Calculated properties

cubic SrSnO3 (space group Pm-3m) by PBE => unit-cell edge length a 4.112 Å, crystallographic density Dx 6.074 g cm⁻³, average distance from each atom to its closest neighbor 2.226 Å [measured: SrSnO3 (perovskite, Pnma): density 6.434 g/cm³ (from unit-cell volume)]
PbSi4C5 (space group No. 160) by SevenNet-l3i5 (machine-learned potential) => second-order elastic constant C44 81.32 GPa, Voigt-Reuss-Hill Poisson ratio ν_VRH 0.283, polycrystalline longitudinal sound velocity 7.800 km/s, isotropic aggregate VS 4.290 km/s, elastic Debye temperature θD 623.7 K
tausonite (SrTiO3), biaxial ε∥ = +0.75%, (001) plane by PET-MAD-S 1.6 (machine-learned potential) => volume 12.0 Å^3/atom [measured: unstrained SrTiO3 (Pm-3m): volume 11.85 Å³/atom (diffraction)]
WO3 (space group No. 129), [001] axis strained uniaxially by +0.75% by PW91 => lowest zone-centre optic mode frequency (negative when imaginary) -135.5 cm^-1
In2TeSe, sheet, +1.5% biaxial strain in its plane by r2SCAN (remark: doubtful) => conduction band minimum below the vacuum level 4.24 eV
TiMo (space group No. 166) by WC => D(E) averaged from about 0.2 eV below to about 0.2 eV above EF 1.237 states/eV per atom, avg. Fermi velocity vF 4.208 10⁵ m/s
cubic NaMgF3 by GW (G0W0 from PBE) => calculated lowest direct band-gap energy E_dir 10.81 eV
LaCo5 (space group No. 66) by LDA => volume 13.2 Å^3/atom [measured: LaCo5 (P6/mmm): volume 14.96 Å³/atom (diffraction)]
Gd2LaCo2 (space group No. 148) by PBE+U => unit-cell edge length a 8.733 Å, c-axis lattice parameter 15.89 Å
SnSi2O6 (space group No. 21) by PBE => ΔEf -2.28 eV per atom
SnS2, ultrathin sheet by LAK => mean in-plane stiffness (2D Young's modulus) 66.51 N/m
Ga6AlAs6Sb (space group No. 8), biaxial ε∥ = -0.8%, (001) plane by PBEsol => longest center-to-vertex distance in the Ga coordination polyhedron 2.615 Å, lattice strain Δd/d0 of the (001) planes 0.628 %